Compound; Space group; Method; Theoretical band gap [eV]; observed
MoRh₂Cu; Pmc2₁; r²SCAN; 0.0; -
Al₂TiS₄; Pmmn; r²SCAN+rVV10; 0.0; -
Bi₂MnHfS₆; C2/m; r²SCAN+rVV10; 1.1; -
NaFeAlH6; P312; HSE06; 3.5; -
ZnSnSb₂ (zinc tin antimonide); P3m1; r²SCAN+rVV10; 0.0; ZnSnSb2 (chalcopyrite, I-42d): band gap = 0.4 eV (298 K)
Cu₃Ga₂Sb₃; P2₁/c; r²SCAN+rVV10; 0.0; -
stibnite antimony(III) sulfide; Pnma; DD-r²SCANH with spin-orbit coupling; 1.8; band gap = 1.71 eV (stibnite, orthorhombic, powder, UV-vis reflectance)
MgGaAt5; C2/m; r²SCAN+rVV10; 0.7; -
Na₂BaMgI₆; P2₁; r²SCAN; 4.1; -
Ba₂Hg₆ScCr₃Os₄O₂₄; R-3; r²SCAN+rVV10; 0.4; -
TiGeNOF₉; P2₁2₁2₁; HSE06; 5.3; -
CaSn₄; R-3m; r²SCAN; 0.0; -
beta-cristobalite silicon(IV) oxide; I-42d; PBE0; 8.4; SiO2 (phase not stated): band gap = 8.8 eV (approximate value)
RbKZrCl₃F₃; P-3; HSE06; 6.1; -
Hf2TaC3; P63/mmc; r²SCAN; 0.0; -
ZrV₂H; C2; r²SCAN; 0.0; -
Cs₂Se₂O₇; P2₁; HSE06; 5.5; -
AgAlTi₂O₆; Immm; r²SCAN; 2.6; -
CoGa₂VTe₆; P-3m1; HSE06+D3; 0.0; -
InGa₂Ge₃; P-3m1; r²SCAN; 0.0; -
hcp elemental iron; P6₃/mmc; r²SCAN; 0.0; Fe (Im-3m): band gap = 0 eV (a metal, no gap)
K2NiF4-type Ca2SiO4; I4/mmm; HSE06; 6.1; -
LaRuB; Pnma; r²SCAN; 0.0; -
orthorhombic barium silicide; Pnma; HSE06; 1.2; band gap = 1.24 eV (diffuse reflectance)